Computed values

Q: What does AM05 give for Sc2PCl in Fmmm?
A: The computed band gap is 0.00 eV.

Q: What does PBE+SOC give for fcc Ir in Fm-3m?
A: The density of states within about 0.2 eV of the Fermi level is 0.905 states/eV per atom and the mean Fermi velocity is 7.440 10⁵ m/s.

Task: estimate the DFT-LDA result for AlMoCo<sub>4</sub> in F-43m, no. 216 (remark: doubtful: it includes the strain energy of another functional's geometry).
Answer: formation energy -0.16 eV per atom

Q: What does MACE-MPA-0 (machine-learned potential) give for Ti<sub>3</sub>Ta<sub>2</sub>Rh<sub>4</sub>Cu in P4mm, no. 99?
A: The elastic constant C44 is 70.56 GPa, the Poisson's ratio (Hill average) is 0.361, the longitudinal speed of sound in a polycrystal is 5.034 km/s, the transverse speed of sound in a polycrystal is 2.345 km/s and the elastic Debye temperature is 317.6 K.

Task: estimate the rev-vdW-DF2 result for PdBrCl in Cc, no. 9 (-1% uniaxial deformation along [100]).
Answer: longest distance from Pd to its first shell of neighbours 2.441 Å and mean transverse strain 0.227 %

Q: What does LAK give for Sr<sub>2</sub>Fe<sub>2</sub>OS<sub>2</sub>F<sub>2</sub> in I4/mmm, no. 139 ((101)-layered antiferromagnetic order)?
A: The computed band gap is 1.00 eV.

Q: What does PBE0@PBE give for MgCdZnO3 in Imm2 (-1.5% uniaxial strain along [100])?
A: The computed smallest direct gap is 2.927 eV.

Task: estimate the BLYP result for Sn3SiO8 in Cmmm (+1% biaxial strain in the (100) plane).
Answer: hole mass (harmonic mean over directions) 1.663 m_e

Task: estimate the DFT-LDA result for WGeSiO<sub>6</sub> in P2, no. 3.
Answer: volume 15.1 Å³ per atom

Task: estimate the SevenNet-0 (machine-learned potential) result for Pd2As in Cmc21 (+1.5% biaxial strain in the (001) plane, other dimensions held).
Answer: energy relative to the unstrained cell 4.135 meV/atom and mean in-plane stress, positive in tension 2.242 GPa

Task: estimate the DFT (PBEsol) result for InGaAl2Sb4 in Pmm2 (at 3 GPa).
Answer: hole mass (harmonic mean over directions) 0.125 m_e

Task: estimate the LAK result for delta-V2O5 in C2/c.
Answer: volume 10.4 Å³ per atom
As measured, V2O5 (Pmmn) has a volume of 12.65 Å³/atom (diffraction).

Q: What does DFT (PBE) give for Li<sub>5</sub>TaO<sub>5</sub> in C2/m, no. 12 (-0.8% uniaxial deformation along [100])?
A: The energy relative to the unstrained cell is 0.373 meV/atom and the uniaxial stress, positive in tension is -1.159 GPa.

Q: What does DFT (PBE) give for low clinoenstatite magnesium metasilicate (shear strain of +3.38% between the [010] and [001] directions)?
A: The energy relative to the unstrained cell is 2.840 meV/atom and the shear stress is 2.490 GPa.

Q: What does DFT (PBEsol) give for Hf3CN2 in P-3m1?
A: The volume is 11.7 Å³ per atom.

Task: estimate the DFT (PBEsol) result for MgCu<sub>2</sub>O<sub>3</sub> in Cmc2<sub>1</sub>, no. 36.
Answer: density of states within about 0.4 eV of the Fermi level 0.788 states/eV per atom, spin polarisation near the Fermi level -33.82 % and largest spin moment on one atom 0.463 μB
In experiments on MgCu2O3 (Pmmn), the ordered moment is 0.32 μB (for Cu, very low temperature).